Computed values

r²SCAN predicts that Bi substituting for P in chalcopyrite ZnSnP2 (I-42d) (1 in 16) has a lattice parameter a of 5.704 Å, a unit-cell parameter c of 11.40 Å, an average distance from the dopant site to its 4 nearest neighbors of 2.722 Å and a ΔV/V (per-atom volumes) of 2.723 %. HSEsol+SOC gives the HgSr2Ge(110) surface (Fm-3m) (13.6 Å film) (remark: doubtful) a work function of 3.04 eV. PET-OMat-S (machine-learned potential) predicts that Ni3PdCo2 (C2/m) has a formation energy per atom of 0.04 eV atom⁻¹. optB88-vdW predicts that Al-site In (In(Al)) in A15 AlV3 (1 in 8) (remark: doubtful: it includes the strain energy of another functional's geometry) has a substitution energy E_sub of 1.00 eV. HSE12s gives the Ag2Mg4Sr(001) surface (P4_2/mnm) (6.8 Å film) (remark: doubtful) a N(E) within ~0.2 eV of E_F of 0.406 states/eV per atom. SCAN+rVV10 predicts that Sn-site Sb (Sb(Sn)) in SnAuLaCa (F-43m) (1 in 8) (remark: doubtful: it includes the strain energy of another functional's geometry) has a substitution energy E_sub of -0.61 eV. PBEsol gives PdFr2H6 (Fm-3m) a hole effective mass (harmonic mean over directions) of 1.500 m₀, a G_H of 5.11 GPa, a Young's modulus E in the Hill approximation of 13.58 GPa, an elastic stiffness c11 of 20.00 GPa and an elastic stiffness c12 of 9.62 GPa. HSE06 predicts that ZnKRbGe (Amm2) has a hole effective mass (harmonic mean over directions) of 1.005 m₀. DD-r2SCANH gives johachidolite (AlCaB3O7) a calculated width of the largest electronic gap close to E_F of 9.113 eV and a calculated HOMO-LUMO gap of 9.113 eV. rev-vdW-DF2 gives Si-site Re (Re(Si)) in InSiTe3 (P-31m) (25% Re) a calculated HOMO-LUMO gap of 0.000 eV. optPBE-vdW gives Cr-site vanadium in Mn3CrMo2 (R-3m) (1 in 4) a N(E) within ~0.4 eV of E_F of 1.370 states/eV per atom. r2SCAN+D3(BJ)-ATM predicts that a neutral Hg self-interstitial (Hg(i)) in SnHgBaS4 (Ama2) (28-atom cell) (remark: doubtful: the cells may differ in a second way, such as a distortion that only some of them made, so their differences needn't come from the stated change) has a calculated width of the largest electronic gap close to E_F of 1.928 eV and a calculated HOMO-LUMO gap of 1.928 eV. In experiments on undoped SnHgBaS4 (Ama2), the band gap is 2.77 eV (powder). CAM-B3LYP predicts that O-site Cl (Cl(O)) (site 3 of 3) in lutetium digermanate (Lu2Ge2O7) (C2/m) (1 in 21) has a calculated HOMO-LUMO gap of 4.724 eV, a net spin magnetization integrated over the cell of 1 μ_B and a largest local spin magnetic moment μ_spin of 0.157 μ_B. r²SCAN gives Li-site Bi (Bi(Li)) in ferroelectric LN (1 in 8) a lattice parameter a of 5.275 Å, a unit-cell parameter c of 13.83 Å, an average distance from the dopant site to its 6 nearest neighbors of 2.359 Å and a ΔV/V (per-atom volumes) of 5.053 %. rVV10 gives a sheet of W2Se3Te (P2/m) (1 layer) an electron band mass of 0.44 m₀. r2SCAN+rVV10 predicts that Mg3NiIn3Ge2 (P-62m) has a V/N of 19.5 Å³ per atom. HSE06 predicts that the Cd2OTe(110) surface (I-42d) (8.2 Å film) has a calculated direct gap E_g,dir of 1.400 eV. TPSS gives a neutral Ga-on-Ru antisite in Mg2RuGa3 (R-3m) (24-atom cell) a N(E) within ~0.4 eV of E_F of 0.342 states/eV per atom. HSE06 predicts that the Ir3Nb2Mg(110) surface (P4/mmm) (8.3 Å film) has a calculated electronic band gap of 0.00 eV. TASK predicts that a (110) surface slab of Rb2TeO2F4 (about 10 Å thick ({10-10} on the underlying hexagonal axes), with K for the outermost Rb) has a conduction band minimum below the vacuum level of 1.76 eV. PBEsol predicts that a neutral Bi-on-Sr antisite defect (Bi(Sr)) in Bi2Sr2O5 (P2_1/c) (36-atom cell, from the pure elements) has a defect formation energy of 5.22 eV. PBEsol gives Ti substituting for Sc in Na3ScF6 (P21/c) (1 in 4) a substitution energy E_sub of 2.63 eV. AM05 gives a neutral As vacancy (V(As)) (site 2 of 3) in Al4Ga2As3Sb3 (Pm) (24-atom cell, from the pure elements) (remark: doubtful: it includes the strain energy of another functional's geometry) a defect formation energy of 3.31 eV. r²SCAN predicts that inverse Heusler GaCoMn2 (F-43m) (remark: doubtful: the run may have ended in a false, metastable or unconverged electronic or spin state) has a N(E) within ~0.2 eV of E_F of 0.252 states/eV per atom, a mean Fermi speed of 6.705 10⁵ m/s, a spin polarization P close to the Fermi level of 67.99 % and a largest local spin magnetic moment μ_spin of 3.675 μ_B.